Compound & Space group & Case & Method & Remark & Result & experiment \\
\hline
InGaPAs & No. 160 & (11-20) surface, 6.2 Å thick layer & DFT-LDA & - & ionisation energy 5.30 eV & - \\
Ti$_{5}$Nb$_{2}$C$_{3}$N$_{4}$ & No. 160 & - & MACE-MPA-0 (machine-learned potential) & - & elastic constant C$_{44}$ 191.6 GPa; Voigt-Reuss-Hill Poisson ratio ν$_{VRH}$ 0.258 & - \\
MnZnS2 & P3m1 & Sn substituting for Mn, 1 in 9 & DFT (PBEsol) & not the ground state & energy of substitution 0.69 eV & - \\
W$_{2}$Mo$_{5}$ & - & film with its surfaces parallel to the (0001) planes, approximately 13 Å thick, {111} in cubic notation & DFT (PBEsol) & - & calculated band gap 0.00 eV & - \\
nickel monoaluminide & No. 166 & +1.6% in-plane biaxial strain, (0001)-oriented (pseudocubic {111}) & DFT (PBE) & - & a-axis length 2.775 Å; c-axis lattice parameter 11.61 Å & - \\
B2 MgAg & No. 221 & - & PBEsol+D3 & - & density of electronic states g(E) within roughly 0.2 eV on either side of the Fermi level 0.279 states/eV per atom; ⟨v$_{F}$⟩ 12.71 10⁵ m/s & - \\
alpha-zirconium & No. 194 & (0001) surface, 10.3 Å thick layer & revPBE & - & density of electronic states g(E) within roughly 0.2 eV on either side of the Fermi level 1.582 states/eV per atom & - \\
Al$_{2}$AsSb & No. 160 & (11-20) surface, 10.6 Å thick layer & DFT (PBE) & - & specific surface energy 0.56 J m⁻² & - \\
MnP-type tungsten phosphide & - & (100) surface, 14.2 Å thick layer & PET-OMat-S (machine-learned potential) & - & specific surface energy 2.14 J m⁻² & - \\
MoReS$_{4}$ & No. 51 & - & PBE+D3(BJ) & - & volume 17.0 Å³/atom & - \\
zircon-type LuPO4 & I41/amd & (110) surface, 9.6 Å film & PBE+D3 & - & calculated band gap 4.72 eV & bulk LuPO4 (I41/amd): optical gap = 8.6 eV (host exciton creation energy) \\
WRu$_{3}$O$_{8}$ & No. 10 & - & DFT (PBE) & - & density of electronic states g(E) within roughly 0.4 eV on either side of the Fermi level 0.633 states/eV per atom & - \\
La$_{3}$YAl$_{4}$O$_{12}$ & No. 229 & - & DFT (PBE) & - & ρ 6.158 g/cm3; average nearest-neighbor distance 2.049 Å; a-axis length 7.574 Å; avg. distance from La to its 12 NNs 2.686 Å; avg. distance from Y to its 12 NNs 2.654 Å & - \\
CaF2-type cobalt disilicide & - & Pd$_{Co}$ defect, doped with 12.5% palladium & DFT (PBE) & - & density of electronic states g(E) within roughly 0.4 eV on either side of the Fermi level 0.326 states/eV per atom & - \\
γ-copper(I) bromide & - & (110) surface, 4.0 Å thick layer & RPBE & - & conduction band minimum below the vacuum level 2.50 eV & - \\
CaTiO3 & R-3 & - & DFT (PBEsol) & doubtful & reciprocal of the direction-averaged inverse hole effective mass 2.048 m_0 & - \\